Simulation summary

Cu2Nb2O7 (C2/m) | PBEsol (remark: doubtful: the gap is so narrow that the bands may be crossed or inverted) | calculated band gap 0.02 eV
LuCo2As2 (I4/mmm) | SevenNet-l3i5 (machine-learned potential) | softest optical mode frequency at q = 0 (negative if unstable) 74.86 cm-1
ZnInGaSnN4 (Amm2), Cm order with 50% unlike pairs | CAM-B3LYP (remark: doubtful: it includes the strain energy of another functional's geometry) | energy relative to the Pm ordering 22.55 meV per atom
platinum boride Pt2B (Pnnm), at 4 GPa | rSCAN | density of states N(E) averaged over approximately E_F ± 0.2 eV 0.216 states/eV per atom
cesium sodium indium chloride (Fm-3m) | PBEsol+SOC | conduction-band effective mass 0.42 mₑ
SrCa2Cr3Ni3P6 (F222) | PBEsol | calculated band gap 0.00 eV
Ta7Pt (I4/mmm) | PBEsol | V/N 17.2 Å³ per atom
RbScGaF7 (Amm2), +2.4% uniaxial strain along [001], other dimensions held | HSE06 | calculated lowest direct band-gap energy E_dir 6.977 eV | strain energy 1.926 meV per atom | longitudinal stress in uniaxial tension (+) or compression (−) 2.335 GPa
francium bismuth antimonide Fr9Bi2Sb (Immm) | HSE06 | lattice parameter along the a axis 6.766 Å | b-axis length 9.578 Å | c lattice constant 20.30 Å | ρ 6.428 g cm⁻³ | mean nearest-neighbor separation 4.110 Å
Cr2OSBr2 (Pmmn), at 1 GPa | rVV10 | net magnetic moment μ 1.00 μ_B/atom
Cd5HgS3Te3 (Cm), +1.6% biaxial strain in the (001) plane, other dimensions held | HSE06 | calculated band gap 1.08 eV
BeGeN2 (I-42d) | r2SCAN | conduction-band effective mass 0.37 mₑ
platinum gallium germanide Pt6GaGe (I-42m), +0.8% biaxial strain in the (001) plane | r2SCAN | density of states N(E) averaged over approximately E_F ± 0.2 eV 0.518 states/eV per atom | strain energy 1.180 meV per atom | mean in-plane stress (negative in compression) 1.599 GPa
intermetallic CrPd5Cu2 (I4/mmm), on the lattice of CrNi5Cu2 | PBEsol | compression modulus 568 GPa
Ca2AlNS2 (Cmc21) | PET-MAD-S 1.6 (machine-learned potential) (remark: without LO-TO splitting) | highest optical phonon frequency at Γ 846 cm-1
ordered In0.25Ga0.25Al0.5P0.5Sb0.25As0.25 (Cm) | r2SCAN | calculated lowest direct band-gap energy E_dir 0.339 eV
gamma-TaNO, +1.6% biaxial strain in the (100) plane | r2SCAN (remark: doubtful) | harmonic mean of the directional hole effective masses 1.245 mₑ
C6H9N3S2 (P21) | rVV10 | conduction-band effective mass 1.80 mₑ
PtTiGeSi (P4mm) | HSE06 | V/N 15.2 Å³ per atom
carbon (R-3m), -0.5% uniaxial strain along [0001] | GFN1-xTB (tight binding) | V/N 8.6 Å³ per atom [experimental value: unstrained C (Fd-3m): volume 5.67 Å³/atom (293 K, diffraction)]
intermetallic Zr4PdNi (I422) | HSE06 | V/N 19.2 Å³ per atom
beta1-potassium hexafluorouranate(IV) | TPSSh | net magnetic moment μ 0.22 μ_B/atom
nickel iron oxide NiFe3O6 (Cmmm), -3% uniaxial strain along [001] | PET-OMat-S (machine-learned potential) | V/N 10.7 Å³ per atom
ordered Ga0.6Al0.4P0.8As0.2 (R3m), on the lattice of In3Al2P4As | HSE06 | calculated band gap 1.38 eV
4H-NbSe2 (P-6m2) | GFN1-xTB (tight binding) (remark: doubtful: it relaxed to a cell whose proportions differ from the given one's by over 8%) | V/N 17.6 Å³ per atom [experimental value: volume 22.24 Å³/atom (diffraction)]
strontium orthostannate (P21/c), +1.6% uniaxial strain along [010], other dimensions held | r2SCAN | mean nearest-neighbor separation 2.115 Å | distance from oxygen to the closest atom in its first coordination shell 1.945 Å | distance from oxygen to the furthest atom in its first coordination sphere 1.987 Å
niobium tungsten rhenium telluride Nb2WReTe8 (Pmm2) | LDA (remark: doubtful: it includes the strain energy of another functional's geometry) | formation energy from the elements -0.20 eV atom⁻¹
iron iridium palladium silicide Fe4IrPdSi2 (P-4m2) | r2SCAN | density of states N(E) averaged over approximately E_F ± 0.2 eV 0.334 states/eV per atom | spin polarisation near the Fermi level 15.74 % | maximum spin magnetic moment on a single atom 3.038 Bohr magnetons | orbital magnetic moment of the most magnetic element 0.044 Bohr magnetons
Lu4Sb3Se (Pmm2) | PET-OMat-S (machine-learned potential) | V/N 27.8 Å³ per atom
lutetium scandium antimonide Lu3ScSb4 (Pm-3m), -1.5% uniaxial strain along [111] | rMS-RPBEl | reflectance R at λ = 589 nm 44.34 % | real refractive index (589 nm) 3.702 | real refractive index (193 nm) 1.503 | extinction coefficient at 193 nm 2.085
In3Ga4NAs6 (Cm) | r2SCAN | ρ 5.594 g cm⁻³ | mean nearest-neighbor separation 2.360 Å | lattice parameter along the a axis 17.43 Å | b-axis length 4.029 Å | c lattice constant 9.905 Å | angle between the a and c axes of the conventional cell 111.9 deg
Zn2Sb2O7 (C2/m) | AK13 | harmonic mean of the directional hole effective masses 3.198 mₑ